1. YScAl2N4 (space group No. 99): PBEsol (remark: doubtful: the gap is so narrow that the bands may be crossed or inverted) computed smallest valence-to-conduction band gap at the same k-point 0.126 eV
2. PtAgCu2 (space group No. 119): r2SCAN ⟨ρλ⟩ (orientational average) 9.441 10⁻¹⁶ Ω m², resistivity–mean free path product in the basal plane 9.466 10⁻¹⁶ Ω m², ρλ along the c-axis 9.393 10⁻¹⁶ Ω m², Hill-averaged Poisson ratio 0.409
3. cubic BAs (space group F-43m), +1.6% biaxial strain in the (111) plane, other dimensions held: PBE computed bandgap energy 1.13 eV; vs measured: unstrained BAs (zincblende, F-43m): band gap = 1.83 eV (single crystal, UV-Vis transmission)
4. cubic CsK2Sb, at 3 GPa: HSE06 computed bandgap energy 1.96 eV; vs measured: CsK2Sb (Fm-3m) at ambient pressure: band gap = 1.0 eV